DFT results

intermetallic Ru$_2$NiAl$_3$ [Cmmm, #65] (ε$_{biax}$ = -1.5% in the (001) plane) was studied in SevenNet-l3i5 (machine-learned potential), where its atomic volume equals 13.1 Å^3/atom. Within rigid-ion Morse (force field), scrutinyite-type SnO$_2$ is found to have an atomic volume of 11.8 Å^3/atom. In experiments on SnO2 (P42/mnm), the volume is 11.92 Å³/atom (diffraction). the hafnium tungsten nitride HfWN$_2$ [P$\bar{6}$m2, #187] was studied in PET-OMAD-S (machine-learned potential), where its wavenumber of the lowest-lying optical phonon at the Brillouin zone centre (negative if imaginary) equals 109.3 cm-1. Within r2SCAN+D3(BJ), the silver fluoride AgF [I4/mmm, #139] is found to have an electronic DOS in a window of about ±0.2 eV centered on the Fermi energy of 0.242 states/eV per atom and a ⟨v$_F$⟩ of 2.049 10⁵ m/s. RhCu [Pmmn] was studied in PET-OMat-S (machine-learned potential), where its atomic volume equals 13.2 Å^3/atom. the cesium lead oxide Cs$_2$PbO$_3$ [Cmc2$_1$, #36] was studied in DFT-PBEsol, where its low-frequency dielectric constant equals 15.6. Within DFT-PBEsol, the scandium tantalum oxide ScTaO$_4$ [P$\bar{4}$m2, #115] is found to have a wavenumber of the lowest-lying optical phonon at the Brillouin zone centre (negative if imaginary) of -125.0 cm-1, a mean clamped-ion dielectric constant of 6.127, a directionally averaged long-wavelength refractive index of 2.475 and an optical anisotropy Δn (n$_e$ − n$_o$) of -0.283. β-Si3N4 [P63/m] (+2.4% biaxial strain in the (0001) plane, other dimensions held) was studied in DFT-PBEsol, where its mean NN distance equals 1.761 angstrom, its minimum first-shell distance around N equals 1.760 angstrom and its maximum first-shell N–neighbour separation r$_{max}$ equals 1.774 angstrom. rock-salt PbTe was studied in DFT-PBE (remark: without LO-TO splitting), where its highest-frequency Γ mode without LO–TO splitting equals 31 cm-1. Experimentally, it has a highest zone-centre phonon of 31.69 cm⁻¹ (300 K, zone-centre TO phonon). Within HSE06@PBE, ordered In$_{0.5}$Al$_{0.5}$N [P3m1, #156] (+2% biaxial strain in (10$\bar{1}$0), no Poisson relaxation) is found to have a computed E$_g$ of 1.78 eV. Experiment gives In0.5Al0.5N (alloy, wurtzite, P63mc) an optical gap of 2.56 eV (film, sputtered on sapphire, degenerate n-type 10^20-10^21 cm-3, Burstein-Moss shifted). In2Ag3Sn2 [C2/m] (+0.75% shear strain between [100] and [010]) was studied in DFT (LDA), where its electronic DOS in a window of about ±0.2 eV centered on the Fermi energy equals 0.352 states/eV per atom. Mn3S4 [Fd-3m] was studied in DFT-PBE (remark: not the ground state), where its atomic volume equals 18.6 Å^3/atom. In2 N1 P1 [P3m1, #156] was studied in PET-MAD-S 1.6 (machine-learned potential), where its atomic volume equals 20.3 Å^3/atom. Within DFT-PBE, intermetallic NbW [Cmme, #67] is found to have an atomic volume of 16.9 Å^3/atom. Within DFT-PBE, the indium copper aluminum oxide InCuAl$_2$O$_4$ [P$\bar{6}$m2, #187] (at the lattice parameters of InCuGa$_2$O$_4$) is found to have a wavenumber of the lowest-lying optical phonon at the Brillouin zone centre (negative if imaginary) of 55.85 cm-1. intermetallic FePd [Pm$\bar{3}$m, #221] was studied in DFT-PBE (remark: not the ground state; without LO-TO splitting), where its highest-frequency Γ mode without LO–TO splitting equals 170 cm-1.